Simulation summary

Crystal & Space group & Case & Theory & Remark & Result & observed \\
\hline
As1 Sb1 Sn1 Zn1 & No. 160 & +2% uniaxial deformation along [1$\bar{1}$00] & DFT-PBEsol & - & V/N 28.0 Å3/atom & - \\
CdTe & P6422 & +1% uniaxial strain along [0001] & DFT-PBE & - & V/N 32.9 Å3/atom & unstrained CdTe (F-43m): volume = 34.01 Å³/atom (diffraction) \\
Na3AgO3 & P42/mnm & - & DFT-PBEsol & - & V/N 14.4 Å3/atom & - \\
molybdenum mononitride & No. 194 & (10$\bar{1}$0) biaxial strain, ε = +0.8% & DFT-PBE & - & V/N 10.2 Å3/atom & unstrained MoN (P63mc): volume = 10.01 Å³/atom (diffraction) \\
cubic titanium hydride & - & - & DFT-PBE & - & V/N 7.2 Å3/atom & volume = 7.42 Å³/atom (diffraction) \\
As1 B1 In1 P1 & No. 115 & - & DFT-PBE & - & calculated energy gap 0.00 eV & - \\
As2 In3 Sb1 & No. 119 & - & DFT (LDA) & - & V/N 29.6 Å3/atom & - \\
Nb1 Sb1 Te4 & - & 2D form, uniaxial strain of +2% in the sheet plane, transverse to the shortest primitive vector & DFT (LDA) & - & average DOS within approximately ±0.2 eV of the Fermi level 0.659 states/eV per atom & - \\
demicheleite-(Cl) (bismuth sulfochloride) & - & +4.5% uniaxial deformation along [001] & PBE+D3(BJ) & - & cell parameter a 7.594 Å; lattice constant b 3.965 Å; lattice parameter c 10.22 Å; D$_{calc}$ 5.968 g/cc; average nearest-neighbor distance 2.734 Å; minimum first-shell distance around S 2.638 Å & BiSCl (Pnma): a = 7.7, b = 4, c = 9.87 Å (diffraction, on the paper's own axes); unstrained BiSCl (Pnma): density = 6.04 g/cm³ (298 K, X-ray) \\
ordered WS$_{1.5}$Se$_{0.5}$ & No. 8 & - & PBE+D3(BJ) & - & V/N 18.0 Å3/atom & - \\
Sb1 Sc5 Se2 Te7 & No. 156 & - & r²SCAN+rVV10 & - & heat of formation -1.28 eV atom⁻¹ & - \\
Co3 F7 K1 & No. 15 & - & PBE+U & - & maximum spin magnetic moment on a single atom 2.810 μB & - \\
Ag1 Al1 S1 Se1 & No. 24 & - & DFT-HSE06 & - & calculated minimum direct energy gap 2.697 eV & - \\
N3 Ti2 Zr1 & No. 71 & (010) biaxial strain, ε = +0.5% & DFT-PBE & - & V/N 10.6 Å3/atom & - \\
ZrC & P63/mmc & - & PET-OMat-S (machine-learned potential) & without LO-TO splitting & highest Γ-point phonon frequency 595 cm⁻¹ & - \\
ordered Sc$_{0.5}$In$_{0.5}$N & No. 166 & (0001) biaxial strain, ε = -1.6% & DFT-PBEsol & without LO-TO splitting & highest Γ-point phonon frequency 600 cm⁻¹ & - \\